WAs (Pnma) / TPSS / volume 16.2 Å³/atom
CoNi3Ge2 (P3m1) / GGA-PBEsol / volume 11.3 Å³/atom
Ti3VN4 (Cmmm), -0.75% equibiaxial strain in (001) / GGA-PBEsol / volume 9.0 Å³/atom
ordered Mg0.25Zn0.75Se (Cm), Cm-type order, 42% pairs of dissimilar atoms / r2SCAN+D3(BJ)-ATM / volume 23.3 Å³/atom
Pt7Pd (Fm-3m) / optB86b-vdW / volume 15.3 Å³/atom
Pd6NiBi (P4/mmm), -2% uniaxial strain along [001] / GGA-PBEsol / volume 15.2 Å³/atom
ordered ZnSi0.75Ge0.25O3 (P-1), at a pressure of 5 GPa / HSE / volume 8.4 Å³/atom
Cu2Ag7 (P-31m), at a pressure of 12 GPa / HSE03 / volume 15.1 Å³/atom
B1 InN, -2.4% equibiaxial strain in (001) / DFT-LDA / volume 11.9 Å³/atom; vs lab value: unstrained InN (P63mc): volume 15.39 Å³/atom (diffraction)
Zr3Bi2Sb (Cmcm) / HSE / volume 24.3 Å³/atom
Pu4LaCo3 (I4/mcm) / GGA-PBEsol (remark: doubtful) / volume 19.3 Å³/atom
C12H14N4O2 (P21/c), at a pressure of 6 GPa / rVV10 / volume 7.2 Å³/atom; vs lab value: C12H14N4O2 (P21/c) at ambient pressure: volume 9.33 Å³/atom (288 K, diffraction)
RbHg2GaTe4 (I222) / GGA-PBEsol / volume 35.5 Å³/atom
GaSb (P2/m) / r²SCAN / volume 23.9 Å³/atom
C16H10HgN4S4 (C2) / r2SCAN+D3(BJ) / volume 12.3 Å³/atom; vs lab value: volume 12.51 Å³/atom (105 K, diffraction)
MoCr4Mg (F-43m) / GGA-PBEsol / volume 12.9 Å³/atom
RuMoN2 (R-3m) / MACE-MPA-0 (machine-learned potential) / volume 10.1 Å³/atom
CoAuCuBi3 (P-3m1), at a pressure of 3 GPa / GGA-PBEsol / volume 20.7 Å³/atom
Ba3Ag3Cd2InGe6 (F222) / PET-OMat-S (machine-learned potential) / volume 24.9 Å³/atom
Fe8Co3Pt2Ni3 (Amm2) / EAM (force field) / volume 11.6 Å³/atom
PbTaNbV2O11 (R3m), -1% biaxial strain in the (0001) plane / PET-MAD-S 1.6 (machine-learned potential) / volume 15.1 Å³/atom
P (Pa-3), at 6 GPa / HSE06+D3(BJ) / volume 12.9 Å³/atom; vs lab value: P (Cmce) at ambient pressure: volume 19.03 Å³/atom (293 K, diffraction)
TeSe2 (Pa-3) / rev-vdW-DF2 / volume 27.3 Å³/atom
K2MgCoH6 (P-3m1) / r2SCAN+rVV10 / volume 13.6 Å³/atom
BaMgAuSi2 (I-4m2) / HSE / volume 21.8 Å³/atom
Cd2SnSe3S (Cm), uniaxial [001] strain of +2.4% / HSE / volume 29.8 Å³/atom
C4H6N6O3 (C2/c) / HSE06+D3 / volume 9.7 Å³/atom; vs lab value: volume 9.76 Å³/atom (100 K, diffraction)
Co2Pt2Ni3Al7 (P4/mmm), +2% biaxial strain in the (001) plane / GGA-PBEsol / volume 12.4 Å³/atom
MnCo7 (P-6m2) / r²SCAN (remark: doubtful) / volume 11.1 Å³/atom
CaK2Se2 (P-3m1) / PET-OMAD-S (machine-learned potential) / volume 30.8 Å³/atom
SrRhO3 (Imma) / GGA-PBEsol / volume 12.0 Å³/atom
CsLiZrF6 (P312) / PET-MAD-S 1.6+D3(BJ) (machine-learned potential) / volume 18.2 Å³/atom